Computed values

| Compound | Symmetry | Case | Method | Remark | Result | lab value |
|---|---|---|---|---|---|---|
| LaLuV₂O₈ | I4̄m2 | (100) in-plane biaxial strain of -0.8% | PBEsol | - | energy relative to the unstrained cell 1.956 meV/atom; mean in-plane stress, positive in tension -2.599 GPa | - |
| Cu₃GeO₄ | I4̄2m | - | SevenNet-0 (machine-learned potential) | without LO-TO splitting | highest zone-center phonon 625 cm-1 | - |
| Sn₃Br₂I₄ | P3̄m1 | - | rev-vdW-DF2 | - | volume 38.7 Å³/atom | - |
| BaCaHgP2 | Cmc21 | - | PET-MAD-S 1.6+D3(BJ) (machine-learned potential) | - | volume 25.8 Å³/atom | - |
| CdCeCu₂ | P6₃/mmc | - | MACE-MPA-0 (machine-learned potential) | - | volume 20.0 Å³/atom | - |
| C₄O₂Se₄ | P2₁/c | using the C₄O₂S₄ cell parameters | B3LYP | - | calculated smallest direct gap 3.834 eV | - |
| La₂AsSe | P4/mmm | - | r²SCAN | - | density of states within about 0.4 eV of the Fermi level 0.405 states/eV per atom; energy relative to the Pmmn order 3.136 meV/atom | - |
| SrCl₂ | P3̄m1 | - | GW (G0W0@PBE) | - | calculated smallest direct gap 7.788 eV | SrCl2 (Fm-3m): band gap = 7.5 eV (Cl K and L2) |
| In2Tl2Al3As7 | R3m | on the lattice of In2Tl2Al3Sb7 | r²SCAN | - | mean distance to the nearest neighbour 2.723 Å; mean distance from the As site to its 4 nearest neighbours 2.788 Å | - |
| Ti3Ni3PtAs4 | Cm | - | mBJ | - | calculated band gap 0.66 eV | - |
| RbAgSiF₆ | P312 | - | LDA | - | lowest optical phonon at the zone centre (negative if imaginary) -42.00 cm⁻¹ | - |
| Ir₈Li₃CuGe₄ | I4/mmm | - | LDA | doubtful: it includes the strain energy of another functional's geometry | formation energy -0.21 eV/atom | - |